DFT results

HoIr in Pm$\bar{3}$m by revPBE+D3 (remark: 4f moments left out) → m$_{spin}$(Ir) 0.00 μB
B2 LuIr by HSE → m$_{spin}$(Ir) 0.00 μB
post-perovskite calcium iridate by vdW-DF3-opt2 → m$_{spin}$(Ir) 0.27 μB
barium iridate (BaIrO$_3$) in Pm$\bar{3}$m by revTPSS → m$_{spin}$(Ir) 0.00 μB
rutile-type iridium oxide by r²SCAN+D3 → m$_{spin}$(Ir) 0.00 μB
CsCl-type ZrIr by revPBE → m$_{spin}$(Ir) 0.00 μB
honeycomb sodium iridate by B3LYP → m$_{spin}$(Ir) 0.48 μB; vs measured: ordered moment = 0.22 μB (single crystal, for Ir, single-crystal neutron diffraction)